Computed values

When W$_{14}$O$_{37}$N [Pmmm] (nonmagnetic calculation) is calculated with r2SCAN meta-GGA, the V/N is 13.5 Å^3/atom.
We ran Boltzmann equation in PET-MAD, on a structure that the potential relaxed and DFT didn't on LaYB$_{2}$O$_{6}$ [P-1] (temperature: 300) and found that its orientationally averaged κ$_{ph}$ at T = 300 K from the BTE with MLIP force constants is 1.02 W m⁻¹ K⁻¹, its lattice contribution to the thermal conductivity at 300 K, maximum over all directions (Boltzmann transport, machine-learnt potential) is 1.19 W m⁻¹ K⁻¹, its lowest directional lattice thermal conductivity at 300 K from the Boltzmann transport equation with a machine-learning interatomic potential is 0.77 W m⁻¹ K⁻¹, its ratio of maximum to minimum directional lattice thermal conductivity at 300 K from the Boltzmann transport equation with a machine learning interatomic potential is 1.55, its directionally averaged lattice thermal conductivity κ$_{L}$ of the isotopically pure crystal at 300 K from the phonon BTE with an ML potential is 1.03 W m⁻¹ K⁻¹ and its phonon ⟨Γ/ω⟩ at 300 K (MLIP, BTE) is 6.45 %.
We ran r2SCAN, from the optical spectrum on Nb$_{4}$SiSb$_{2}$ [I4/mcm] and found that its Drude plasma energy ħω_p is 3.12 eV.
When Be$_{3}$PoTe$_{2}$ [Cmc2$_{1}$] is calculated with r2SCAN+rVV10, the E$_{f}$ is -0.34 eV/atom.
We ran r2SCAN+U on NbVO$_{5}$ [Cc] and found that its B$_{0}$ is 43 GPa.
We ran r2SCAN meta-GGA on the (001) surface of DyAlB4 [Cmmm] and found that its surface formation energy is 2.01 J m-2.
We ran r2SCAN+U on AgMnVO$_{5}$ [Pbam] and found that its B$_{0}$ is 142 GPa.
We ran Boltzmann equation in PET-MAD, on a structure that the potential relaxed and DFT didn't on Ag3Cd3Ga11Te20 [R3] (temperature: 300) and found that its orientationally averaged κ$_{ph}$ at T = 300 K from the BTE with MLIP force constants is 0.74 W m⁻¹ K⁻¹, its lattice contribution to the thermal conductivity at 300 K, maximum over all directions (Boltzmann transport, machine-learnt potential) is 0.84 W m⁻¹ K⁻¹, its lowest directional lattice thermal conductivity at 300 K from the Boltzmann transport equation with a machine-learning interatomic potential is 0.69 W m⁻¹ K⁻¹, its ratio of maximum to minimum directional lattice thermal conductivity at 300 K from the Boltzmann transport equation with a machine learning interatomic potential is 1.22, its directionally averaged lattice thermal conductivity κ$_{L}$ of the isotopically pure crystal at 300 K from the phonon BTE with an ML potential is 0.74 W m⁻¹ K⁻¹ and its phonon ⟨Γ/ω⟩ at 300 K (MLIP, BTE) is 3.15 %.
We ran r2SCAN meta-GGA on AgAl2 [Fm-3m] and found that its E$_{f}$ is 0.00 eV/atom.
When PtHg [P4/mmm] is calculated with the Boltzmann equation for a metal (on r2SCAN's electron-phonon coupling, with PBEsol's spin-orbit correction), the electron mean free path λ at 300 K (r2SCAN, with any SOC correction) is 24.8 nm, the r2SCAN electron-phonon resistivity at 300 K, SOC-corrected where applicable is 5.29 uOhm cm, the r2SCAN square-wire resistivity ρ (w = 8 nm, T = 300 K, any SOC correction included) is 15.9 uOhm cm, the τ$_{Drude}$ (300 K, r2SCAN, SOC-corrected where applicable) is 21.1 fs, the electrical resistivity anisotropy ratio (max/min) is 2.07 and the ρ$_{el}$-ph (T = 300 K, lowest-resistivity direction) is 3.46 uOhm cm.
When Na$_{2}$CdGeO$_{4}$ [Pmn2$_{1}$] is calculated with HSE06 hybrid DFT, the E$_{f}$ is -1.65 eV/atom.
We ran r2SCAN meta-GGA on Sc2PtAuSiSb [R3m] and found that its theoretical direct gap E$_{g}$^dir is 1.48 eV.
We ran r2SCAN+D4 on a ZrTe$_{2}$S(10-2) slab [P2$_{1}$/m] and found that its surface formation energy is 0.16 J m-2.
When Y$_{2}$Ag$_{7}$O$_{2}$IBr$_{7}$Cl [I4mm] is calculated with r2SCAN meta-GGA, the B$_{0}$ is 41 GPa.
When CdSeS [P2$_{1}$3] (temperature: 300) is calculated with Boltzmann equation in r2SCAN+rVV10, the average lattice thermal conductivity at 300 K from the Boltzmann transport equation with r2SCAN is 2.09 W m⁻¹ K⁻¹, the 300 K lattice thermal conductivity (LTC) in the lowest-κ direction from r2SCAN Boltzmann transport calculations is 2.09 W m⁻¹ K⁻¹, the lattice thermal conductivity anisotropy ratio κ$_{max}$/κ$_{min}$ at 300 K (BTE, r2SCAN) is 1.00, the mean relative phonon linewidth at 300 K (BTE, r2SCAN) is 2.90 % and the wave-like tunneling fraction of the lattice thermal conductivity at 300 K from the Boltzmann transport equation with r2SCAN is 9.00 %.
We ran r2SCAN meta-GGA on DyBi2O4Cl [P4/mmm] and found that its V/N is 16.7 Å^3/atom. In experiments on it, the volume is 16.52 Å³/atom (diffraction).